Sr5Nb4O15 (P-3c1): theory against experiment

Static dielectric constant
- calculated, LDA: 48
- calculated, HSE06: 80.2
- calculated, HSE06+D3: 48.8
- calculated, r2SCAN: 64.5
- calculated, revPBE+D3: 72.4
- calculated, PBE+D3: 71.2
- calculated, HSEsol: 53.9
- calculated, r2SCAN+D4: 59.8
- calculated, r2SCAN+rVV10: 52.8
- calculated, PBE0: 80.7
- calculated, r2SCANh: 62.4
- calculated, r2SCAN+D3: 55
- calculated, PBEsol: 61.9
- calculated, r2SCAN0: 56.6
- experiment: 40 (polycrystal, 93% dense, microwave resonator)
- experiment: 45.2 (powder, microwave dielectric resonator)

Lattice constant c
- calculated, revPBE: 23.45 Å
- calculated, BLYP: 23.54 Å
- calculated, PBEsol: 22.82 Å
- calculated, PBE0: 22.98 Å
- calculated, PBE: 23.2 Å
- calculated, r2SCAN+D3: 22.84 Å
- calculated, r2SCAN+D4: 22.88 Å
- calculated, LDA: 22.52 Å
- calculated, r2SCANh: 22.92 Å
- calculated, r2SCAN0: 22.85 Å
- calculated, RPBE: 23.53 Å
- calculated, HSE06: 22.99 Å
- calculated, r2SCAN: 22.95 Å
- calculated, PBE+D3: 22.94 Å
- experiment: 22.968 Å (293 K, diffraction)

Band gap
- calculated, G0W0 with spin-orbit coupling: 4.75 eV
- calculated, PBE+D3: 3.00 eV
- calculated, HSE06+D3: 4.52 eV
- calculated, PBE0: 5.23 eV
- calculated, B3LYP: 4.72 eV
- calculated, LDA: 3.01 eV
- calculated, HSE06: 4.40 eV
- calculated, r2SCAN: 3.42 eV
- calculated, PBE: 2.96 eV
- calculated, revPBE: 2.94 eV
- calculated, r2SCANh: 4.26 eV
- calculated, r2SCAN0: 5.58 eV
- calculated, PBEsol: 2.98 eV
- calculated, GW (G₀W₀@r2SCAN): 4.77 eV
- experiment: 4.04 eV (powder, diffuse reflectance onset)

Lattice constant a
- calculated, PBE+D3: 5.673 Å
- calculated, revPBE: 5.745 Å
- calculated, HSE06+D3: 5.609 Å
- calculated, r2SCAN+D3: 5.656 Å
- calculated, r2SCAN0: 5.637 Å
- calculated, HSE06: 5.654 Å
- calculated, r2SCANh: 5.657 Å
- calculated, r2SCAN+D4: 5.662 Å
- calculated, PBE: 5.708 Å
- calculated, PBE0: 5.654 Å
- calculated, LDA: 5.593 Å
- calculated, r2SCAN: 5.671 Å
- calculated, PBEsol: 5.643 Å
- calculated, BLYP: 5.762 Å
- experiment: 5.666 Å (293 K, diffraction)
- experiment: 5.655 Å (powder X-ray diffraction)

Volume
- calculated, r2SCAN0: 13.1 Å³/atom
- calculated, r2SCAN: 13.32 Å³/atom
- calculated, HSE06: 13.26 Å³/atom
- calculated, PBE0: 13.25 Å³/atom
- calculated, B3LYP: 13.67 Å³/atom
- calculated, HSEsol: 12.91 Å³/atom
- calculated, HSE06+D3: 12.87 Å³/atom
- calculated, RPBE: 14.08 Å³/atom
- calculated, r2SCAN+rVV10: 13.17 Å³/atom
- calculated, r2SCANh: 13.23 Å³/atom
- calculated, PBE: 13.64 Å³/atom
- calculated, PBEsol: 13.11 Å³/atom
- calculated, PBE+D3: 13.32 Å³/atom
- calculated, LDA: 12.71 Å³/atom
- experiment: 13.30 Å³/atom (293 K, diffraction)